Computed values

nickel(II) sulfide (space group Fm-3m) (under biaxial strain of +1% in the (001) plane) was studied in PBEsol, where its DOS(EF) equals 0.662 states/eV per atom, its mean Fermi speed equals 6.870 10⁵ m/s, its energy difference ΔE with respect to the unstrained lattice equals 2.257 meV atom⁻¹ and its direction-averaged in-plane stress σip (positive for tension) equals 3.181 GPa.
Within HSEsol, AlN (space group P63/mmc) (+0.75% uniaxial strain along [11-20]) is found to have a calculated lowest direct bandgap of 6.482 eV. Experiment gives AlN (F-43m) a smallest direct gap of 5.93 eV (film, spectroscopic ellipsometry).
Ni5Cu3In4 (space group P3m1) (-1% [0001] uniaxial strain) was studied in LDA, where its electronic density of states near the Fermi level (within about 0.4 eV) equals 0.541 states/eV per atom.
MgCo3O4 (space group P3m1) was studied in rigid-ion Morse (force field) (remark: not the ground state), where its c44 equals 39.95 GPa.
CaPbZr2O6 (space group Pmm2) was studied in PBE+U (remark: doubtful), where its electron effective mass equals 0.90 m_0.
Within PBE0@PBE, 6H-zinc sulfide (initial symmetry P63mc, configuration 1) is found to have a calculated lowest direct bandgap of 4.192 eV. As measured, it has a band gap of 3.84 eV (6H).
MgAl (space group R-3m) was studied in MS2, where its calculated bandgap energy equals 0.0 eV. In the lab, MgAl (phase not stated) shows a band gap of 0 eV (metallic, no gap).
Within PET-MAD-S 1.6 (machine-learned potential), Cu2AuAl (space group F-43m) (remark: without LO-TO splitting) is found to have a top zone-centre optical mode of 253 cm^-1.
ordered Hf1.5Ti1.5C2 (space group P3m1) was studied in MACE-MPA-0 (machine-learned potential) (remark: without LO-TO splitting), where its top zone-centre optical mode equals 589 cm^-1.
NiAuRuAl (space group Pmmm) (P = 9 GPa) was studied in LDA, where its electronic density of states near the Fermi level (within about 0.2 eV) equals 0.829 states/eV per atom and its mean Fermi speed equals 2.604 10⁵ m/s.
A two-dimensional crystal of SnPbBi4Te8 was studied in GLLB-SC (remark: doubtful: the gap is so narrow that the bands may be inverted), where its electron effective mass equals 0.12 m_0.
Within MACE-MPA-0 (machine-learned potential), NbZrTi2Si8 (space group Amm2) is found to have a ΔEf of -0.6 eV atom⁻¹.
RuCoNiSi6 (space group P3m1) was studied in PW91, where its electronic density of states near the Fermi level (within about 0.2 eV) equals 0.374 states/eV per atom.
CoCu2Al2 (space group R3m) (under biaxial strain of +1% in the (0001) plane) was studied in PBE, where its cell volume per atom equals 13 Å³/atom.
Pt3Li3ZnSn (space group Pmm2) was studied in PET-OMat-S (machine-learned potential), where its minimum optical phonon frequency ω_min at the Γ point (imaginary modes negative) equals 62.25 cm^-1.
Within r²SCAN, CdLaYO4 (space group I4mm) is found to have an electron effective mass of 0.67 m_0.
Within PET-OMat-S (machine-learned potential), spinel Sc2MnSe4 is found to have a cell volume per atom of 25 Å³/atom.
Within PET-MAD-S 1.6 (machine-learned potential), gamma-copper(I) bromide (space group F-43m) is found to have a cell volume per atom of 23 Å³/atom. In experiments on it, the volume is 23.09 Å³/atom (diffraction).
Within r²SCAN, NbVO5 (space group Cm) (-1.2% biaxial strain in the (001) plane) is found to have an electron effective mass of 1.68 m_0.
Within PBE, TiHfCN (space group P4/mmm) (under biaxial strain of +1% in the (001) plane) is found to have a cell volume per atom of 11 Å³/atom.
Within SevenNet-0 (machine-learned potential), CoPtCu2 (space group Pmmm) (remark: doubtful: it relaxed to a cell whose proportions differ from the given one's by over 8%) is found to have a B0 of 180 GPa.
Ga3Al4P2As5 (space group Cm) (under biaxial strain of -1% in the (010) plane) was studied in PBEsol, where its cell volume per atom equals 22 Å³/atom.
Y2TaNbO8 (space group P-4m2) (-1.5% biaxial strain in the (100) plane, other dimensions held) was studied in HSE06@PBE, where its calculated bandgap energy equals 3.9 eV.
Ti3ZrO8 (space group Pmm2) (on the lattice of Hf3ZrO8) was studied in r2SCAN+rVV10 (remark: doubtful), where its directionally averaged hole effective mass (harmonic mean) equals 1.543 m_0.
Within PBE, iridium is found to have an electronic density of states near the Fermi level (within about 0.2 eV) of 0.949 states/eV per atom, a mean Fermi speed of 7.679 10⁵ m/s, a GH of 219.7 GPa, a Young's modulus (Voigt–Reuss–Hill average) of 545.4 GPa, a c11 of 589.5 GPa and a c12 of 232.2 GPa. As measured, it has a shear modulus of 209 GPa (polycrystal, 298 K), a Young's modulus of 528 GPa, a C11 of 599.47 GPa (single crystal, 298 K) and a C12 of 242 GPa (single crystal, 300 K).
Ba2HfS4 (space group I4/mmm) (under biaxial strain of +1.5% in the (100) plane) was studied in PBE, where its calculated lowest direct bandgap equals 1.069 eV.
Within MACE-MPA-0 (machine-learned potential), SnPbSi6 (space group P-42m) is found to have a cell volume per atom of 24 Å³/atom.
Cu3TeS3Cl (space group R3m) (under biaxial strain of +3% in the (0001) plane) was studied in PBEsol (remark: doubtful), where its one-third of the trace of the high-frequency dielectric tensor equals 11.51 and its zero-frequency electronic refractive index (directional average) equals 3.393.
ordered SrTi0.5Hf0.5O3 (space group I4/m) was studied in SevenNet-l3i5+D3(BJ) (machine-learned potential), where its cell volume per atom equals 13 Å³/atom.
Ba2ZrTaO6 (space group P4/mmm) was studied in PBEsol, where its ΔEf equals -3.2 eV atom⁻¹.
ordered Sc0.5Al0.5N (space group R-3m) was studied in r2SCAN+rVV10, where its calculated bandgap energy equals 1.2 eV.
thallium bismuth sulfide (space group P-6m2) was studied in PET-OMAD-S (machine-learned potential), where its cell volume per atom equals 29 Å³/atom. In experiments on TlBiS2 (R-3m), the volume is 26.59 Å³/atom (295 K, diffraction).